Calculated properties

With r²SCAN+rVV10, we obtain for hexagonal yttrium disilicide a volume of 19 Å³ per atom. In experiments on it, the volume is 17.53 Å³/atom (diffraction).
Calculations on MgLi2SiTe4 (I-42m) (+1% uniaxial strain along [100]) with MACE-MPA-0 (machine-learned potential) yield a volume of 31 Å³ per atom.
With PBEsol, we obtain for InGaSb2 (Pmn21) a volume of 31 Å³ per atom.
With MS-PBEl, we obtain for rhombohedral Ir1 V3 Zr2 (R-3m) a volume of 16 Å³ per atom.
Calculations on orthorhombic C1 Ge4 Si1 Sn2 (Fmm2) (+0.8% [001] uniaxial strain) with SevenNet-0 (machine-learned potential) (remark: doubtful: it relaxed to a cell whose proportions differ from the given one's by over 8%) yield a volume of 22 Å³ per atom.
Calculations on B2 PdAl (Pm-3m) with optB88-vdW yield a volume of 15 Å³ per atom.
Calculations on cubic La3 Sn1 (Pm-3m) with PBEsol yield a volume of 30 Å³ per atom. As measured, it has a volume of 33.65 Å³/atom (diffraction).
Calculations on trigonal C6 Nb1 Si5 (P3m1) with MS-B86bl yield a volume of 11 Å³ per atom.
Calculations on cubic Ag5 Ca1 (F-43m) with PET-OMat-S (machine-learned potential) yield a volume of 20 Å³ per atom.
With MACE-MPA-0 (machine-learned potential), we obtain for hexagonal Fe3 Pb1 Si2 (P-6m2) a volume of 16 Å³ per atom.
Calculations on hexagonal B4 Ta1 V1 (P6/mmm) with MS-B86bl yield a volume of 9 Å³ per atom.
Calculations on orthorhombic Nb4 Pd1 (Fmmm) with r2SCAN yield a volume of 17 Å³ per atom.
Calculations on tetragonal S2 Se1 Te1 Zn4 (P4mm) with r2SCAN yield a volume of 20 Å³ per atom.
With LDA, we obtain for cubic Al4 N3 P1 (P-43m) (under an applied pressure of 8 GPa) a volume of 12 Å³ per atom.
With PBEsol, we obtain for orthorhombic Co2 Cr1 (Immm) a volume of 10 Å³ per atom.
With HSE06, we obtain for tetragonal Al2 Au1 Nb1 (P4/mmm) (-2% (100) biaxial strain) a volume of 16 Å³ per atom.
Calculations on cubic ordered AlP0.875As0.125 (F-43m) with GFN1-xTB (tight binding) yield a volume of 21 Å³ per atom.
Calculations on β-calcium metal with LDA yield a volume of 37 Å³ per atom. In the lab, Ca (Fm-3m) shows a volume of 43.93 Å³/atom (298 K, diffraction).
With MACE-MPA-0 (machine-learned potential), we obtain for cubic Cu7 Pd1 (Fm-3m) a volume of 13 Å³ per atom.
With vdW-DF-C09, we obtain for trigonal Bi2 In2 Te5 (P-3m1) a volume of 32 Å³ per atom.
Calculations on tetragonal Hf1 Mg2 Zn2 Zr7 (I4mm) (+1% [001] uniaxial strain) with HSE06 yield a volume of 22 Å³ per atom.
Calculations on orthorhombic ordered MoSn1.5Si0.5 (Fmm2) with HSE06 yield a volume of 19 Å³ per atom.
Calculations on CGe8Si3 (P3m1) with PBEsol yield a volume of 20 Å³ per atom.
Calculations on cubic Bi2 Ir1 (Fm-3m) with PET-OMAD-S (machine-learned potential) yield a volume of 25 Å³ per atom.
With r²SCAN+D3(BJ), we obtain for orthorhombic lanthanum sesquiselenide (Fddd) a volume of 35 Å³ per atom.
Calculations on tetragonal La1 Mg1 Sn2 (P4/mmm) with HSE06 yield a volume of 27 Å³ per atom.
With PBEsol, we obtain for BaSn2O3 (C2/c) a volume of 20 Å³ per atom.
With r2SCAN, we obtain for β-tungsten monoboride (-0.5% [001] uniaxial strain) a volume of 10 Å³ per atom. Measurements on unstrained WB (I41/amd) find a volume of 10.27 Å³/atom (diffraction).
Calculations on cubic C1 Sc3 Si1 (Pm-3m) with r2SCAN yield a volume of 17 Å³ per atom.
Calculations on tetragonal Ag1 Cs4 Cu3 Po4 (I-42m) with PBEsol yield a volume of 34 Å³ per atom.
Calculations on trigonal F6 Hg1 Rb1 Sc1 (P312) (-2.4% [11-20] uniaxial strain) with PBEsol yield a volume of 19 Å³ per atom.
Calculations on tetragonal Ga3 Nb1 (I4/mmm) (+1.6% [001] uniaxial strain) with HSE06 yield a volume of 16 Å³ per atom. When unstrained Ga3 Nb1 (I4/mmm) is measured, the volume is 15.65 Å³/atom (293 K, diffraction).